Computed values

When BiAgSrBa (F-43m) is calculated with MACE-MPA-0 (machine-learned potential), the cell volume per atom is 36.1 A^3/atom.
When NbVRu2 (P4/mmm) is calculated with HSE12s, the cell volume per atom is 14.4 A^3/atom.
When Cd6SSe5 (C2/m) is calculated with PET-OMAD-S (machine-learned potential), the cell volume per atom is 21.9 A^3/atom.
We ran r2SCAN meta-GGA on InPt2Zn (Cmcm) and found that its cell volume per atom is 16.0 A^3/atom.
When PdPt (P63/mmc) is calculated with DFT (PBEsol), the cell volume per atom is 14.8 A^3/atom.
When PdBaGe3 (I4mm) is calculated with HSE06 hybrid DFT, the cell volume per atom is 21.7 A^3/atom.
We ran HSE06 hybrid DFT on BaTe (barium telluride) (Pm-3m) (under 6 GPa) and found that its cell volume per atom is 33.0 A^3/atom. Measurements on BaTe (Fm-3m) at ambient pressure find a volume of 42.62 Å³/atom (diffraction).
We ran r2SCAN0 on Sr2Ag2PAs (P-6m2) and found that its cell volume per atom is 24.0 A^3/atom.
When PSeBr (R3m) is calculated with PET-OMat-S+D3(BJ) (machine-learned potential), the cell volume per atom is 23.8 A^3/atom.
We ran r2SCAN meta-GGA on WTa2B6 (R-3m) and found that its cell volume per atom is 9.0 A^3/atom.
When ordered Hf0.25Ti0.75 (Cmcm) is calculated with r2SCAN meta-GGA, the cell volume per atom is 18.6 A^3/atom.
When Li2O (lithium oxide) (P42/mnm) is calculated with DFT-LDA, the cell volume per atom is 8.9 A^3/atom. When Li2O (Fm-3m) is measured, the volume is 8.19 Å³/atom (diffraction).
When LaIr3Cu2 (P6/mmm) is calculated with DFT (PBEsol), the cell volume per atom is 16.4 A^3/atom.
When SrCa2Zn2Ga2 (R-3m) is calculated with DFT (PBEsol), the cell volume per atom is 24.8 A^3/atom.
When wurtzite CdS (P63mc) (-1% uniaxial strain along [0001]) is calculated with PET-OMat-S (machine-learned potential), the cell volume per atom is 26.1 A^3/atom. When unstrained CdS (P63mc) is measured, the volume is 25.12 Å³/atom (diffraction).
We ran r2SCAN+rVV10 on Sn2PtFeNb2 (I-42d) (-3% isotropic strain within the (100) plane) and found that its cell volume per atom is 18.1 A^3/atom.